Calculated properties

r²SCAN predicts that orthorhombic CdHg3MgSe5 (Imm2) (at 4.5 gigapascals) has a computed bandgap of 0.43 eV. HSE predicts that tetragonal Li2SnGeSe4 (I-42m) has a computed bandgap of 2.04 eV. mBEEF gives orthorhombic Ru3NiAl4 (Cmmm) (uniaxial [001] strain of +1.6%) a computed bandgap of 0.00 eV. r²SCAN predicts that tetragonal Ti5Ni3 (P4/mmm) has a computed bandgap of 0.00 eV. HSE predicts that orthorhombic RuPt4NiSi4 (Amm2) (uniaxial [100] strain of +0.5%) has a computed bandgap of 0.00 eV. r²SCAN+SOC gives orthorhombic MgHg2Hf3Ti3Ag3 (Cmm2) (uniaxial [010] strain of -0.5%) a computed bandgap of 0.00 eV. HSE predicts that Sc2FeAg (P4/mmm) has a computed bandgap of 0.00 eV. HSE gives rhombohedral V5W2 (R-3m) a computed bandgap of 0.00 eV. LC-ωPBE gives trigonal Ga5Al3TeSe7 (P3m1) ((0001)-plane biaxial strain: -0.75%) a computed bandgap of 5.37 eV. HSE06+D3 gives triclinic C10H6Cl2N2S2 (P-1) (at 2 gigapascals) a computed bandgap of 3.21 eV. HSE predicts that monoclinic Hf3ZrNi4Ga2Sb2 (C2) (uniaxial ε_[001] = +2.4%, ε⊥ = 0) has a computed bandgap of 0.56 eV. GGA-PBEsol gives Lu2C2N4O (C2/c) (on the lattice of La2C2N4O) a computed bandgap of 3.12 eV. TM gives triclinic C8H20Cu2I2N4S4 (P-1) (at 0.5 gigapascals) a computed bandgap of 2.04 eV. LDA gives rhombohedral Ag2IrCl6 (R-3) a computed bandgap of 0.00 eV. WC predicts that trigonal CaMnF6 (P312) has a computed bandgap of 2.40 eV. SG4 predicts that PdSe2 (Pa-3) (at 2 GPa) has a computed bandgap of 0.00 eV. Experiment gives PdSe2 (layered pentagonal, Pbca) at ambient pressure a band gap of 0.5 eV (optical transmission and reflection). evGW0@r²SCAN predicts that cubic rubidium trifluorocadmate has a computed bandgap of 6.77 eV. HSE12s gives orthorhombic Ba3ScAlO6 (Cmcm) a computed bandgap of 3.35 eV. LDA gives C23H11F5O2S2 (P-1) (at 1.5 GPa) a computed bandgap of 1.48 eV. HSE predicts that tetragonal Sr3Ga2Cu2O5Se2 (I4/mmm) (uniaxial [100] strain of +1%) has a computed bandgap of 1.03 eV. LDA predicts that YAB (YAl3B4O12) (R32) (at 16 GPa) has a computed bandgap of 5.46 eV. In the lab, YAl3B4O12 (R32) at ambient pressure shows an optical gap of 7.5 eV (ultraviolet transmission cutoff). GW (G0W0@r²SCAN) gives monoclinic Cs2CaZn2S4 (C2/m) (with the lattice vectors of Cs2CaCd2S4) a computed bandgap of 4.00 eV. LDA predicts that orthorhombic WTe3 (Cmcm) ([001], [100] shear strain component = +3.6%) has a computed bandgap of 0.00 eV. HSE predicts that trigonal Sr3Al3Ge2TaO14 (P321) has a computed bandgap of 5.91 eV. DD-r²SCANH+SOC gives monoclinic C5H4Br2OS2 (C2/c) a computed bandgap of 4.67 eV. HSE gives orthorhombic KGaTe2 (Cccm) a computed bandgap of 1.77 eV. HSE06+D3(BJ) predicts that 2H-niobium(IV) selenide (P63/mmc) (uniaxial ε_[1-100] = +4.5%, ε⊥ = 0) has a computed bandgap of 0.00 eV. As measured, unstrained NbSe2 (P63/mmc) has a band gap of 0 eV (a metal, no gap). evGW@r²SCAN predicts that CdSc2O4 (Fd-3m) (at 4 GPa) has a computed bandgap of 5.18 eV. PBEsol+D3(BJ) predicts that rhombohedral perovskite LaCuO3 (uniaxial [0001] strain of -3%) has a computed bandgap of 0.00 eV. HSE predicts that orthorhombic Ag2InSbSe4 (Fmmm) has a computed bandgap of 0.00 eV. HSE gives rhombohedral Ba2SrCu3As3 (R32) (R32 ordering, 58% unlike pairs) (remark: doubtful) a computed bandgap of 0.41 eV. GGA-PBEsol gives BaSrGeS4 (P21/m) (-2.4% uniaxial strain along [100], other dimensions held) a computed bandgap of 2.32 eV.